Computed values

compound & space group & system & experiment & functional & remark & ω$_{max}$(Γ) [cm-1] \\
\hline
SrBiO$_2$I & Cmcm & - & - & r2SCAN+D4 & without LO-TO splitting & 540 \\
orthorhombic dicalcium silicide & Pnma & -3% uniaxial strain parallel to [010] & - & SevenNet-0+D3(BJ) (machine-learned potential) & without LO-TO splitting & 263 \\
TaNbSb$_2$O$_{10}$ & Pm & - & - & PET-MAD-S 1.6 (machine-learned potential) & without LO-TO splitting & 984 \\
Ba2NbTiO6 & P4/mmm & +6.75% shear strain between [100] and [001] & - & DFT (PBEsol) & without LO-TO splitting & 669 \\
Al$_4$As$_3$Sb & Amm2 & - & - & DFT (PBEsol) & without LO-TO splitting & 371 \\
In$_3$GaN$_4$ & P3m1 & - & - & DFT-LDA & without LO-TO splitting & 670 \\
Pb$_3$S$_2$Se & Immm & -1.5% uniaxial strain parallel to [100] & - & optB88-vdW & without LO-TO splitting & 196 \\
ZrZn$_2$ & Fd$\bar{3}$m & at the lattice parameters of TaZn$_2$ & - & r2SCAN+SOC & without LO-TO splitting & 333 \\
RuCoPtSi6 & Imm2 & - & - & PET-OMat-S (machine-learned potential) & doubtful: it relaxed to a cell whose proportions differ from the given one's by over 8%; without LO-TO splitting & 429 \\
lead selenide (PbSe) & - & freestanding sheet & - & optB88-vdW & without LO-TO splitting & 163 \\
TiCu & P4/nmm & biaxially strained by -4.5% in the (001) plane, cell otherwise fixed & - & DFT-LDA & without LO-TO splitting & 355 \\
HfPtGe$_2$ & Pmn2$_1$ & - & - & PET-OMAD-S (machine-learned potential) & without LO-TO splitting & 235 \\
hexagonal titanium diboride & - & under an applied pressure of 16 GPa & - & DFT (PBEsol) & without LO-TO splitting & 964 \\
wurtzite indium nitride & - & - & InN (F-43m): highest zone-centre phonon 457 cm⁻¹ (film, Raman scattering) & DFT (PBEsol) & without LO-TO splitting & 560 \\
Mg$_2$Bi & P6/mmm & - & - & DFT-LDA & doubtful; without LO-TO splitting & 279 \\
La$_2$MnAlO$_6$ & P4/mmm & - & - & PET-OMat-S (machine-learned potential) & without LO-TO splitting & 679 \\
B$_4$Ge & R$\bar{3}$m & - & - & MACE-MPA-0 (machine-learned potential) & without LO-TO splitting & 776 \\
FeS & P63/mmc & - & - & CHGNet 0.3.0 (machine-learned potential) & without LO-TO splitting & 275 \\
PbSiAs$_2$ & R3m & (0001) in-plane biaxial strain of -1.5% & - & PBE+D3(BJ) & without LO-TO splitting & 427 \\
Ga2PSb & P3m1 & - & - & DFT (PBEsol) & without LO-TO splitting & 340 \\
ZnAl & R-3m & on the lattice of CdAl & - & r2SCAN meta-GGA & without LO-TO splitting & 87 \\
Sr$_2$PbZrO$_6$ & P4/mmm & - & - & MACE-MPA-0 (machine-learned potential) & without LO-TO splitting & 701 \\
In$_2$GaNAs$_2$ & Imm2 & - & - & PET-MAD-S 1.6 (machine-learned potential) & without LO-TO splitting & 430 \\
TiS2 & P-3m1 & +3% biaxial strain in the (0001) plane, other dimensions held & - & GFN1-xTB (tight binding) & doubtful: it relaxed to a cell whose proportions differ from the given one's by over 8%; without LO-TO splitting & 297 \\
Mg$_2$ZnO$_3$ & I4/mmm & (001) in-plane biaxial strain of -0.8% & - & DFT (PBEsol) & without LO-TO splitting & 555 \\
B2 YZn & Pm-3m & - & - & r2SCAN meta-GGA & without LO-TO splitting & 149 \\
zinc-blende ZnO & - & (111) in-plane biaxial strain of -1% & ZnO (P63mc): highest zone-centre phonon 552 cm⁻¹ (the silent B1 mode, at 10 K, by inelastic neutron scattering, on a single crystal) & RPBE & without LO-TO splitting & 350 \\
In$_2$GaSb$_2$Bi & Cm & - & - & revPBE+D3(BJ) & doubtful: the pseudopotential, basis or grid may have caused an error; without LO-TO splitting & 260 \\
Re$_2$Ag & Cmmm & - & - & PET-MAD-S 1.6 (machine-learned potential) & doubtful: it relaxed to a cell whose proportions differ from the given one's by over 8%; without LO-TO splitting & 217 \\
Mg$_4$GeSiO$_8$ & P3m1 & - & - & MACE-MPA-0 (machine-learned potential) & without LO-TO splitting & 894 \\
germanium monosulfide (GeS) & - & freestanding sheet & - & MS2 & without LO-TO splitting & 359 \\
Ru$_4$Pb$_3$Si & R3 & - & - & DFT (PBE) & without LO-TO splitting & 371 \\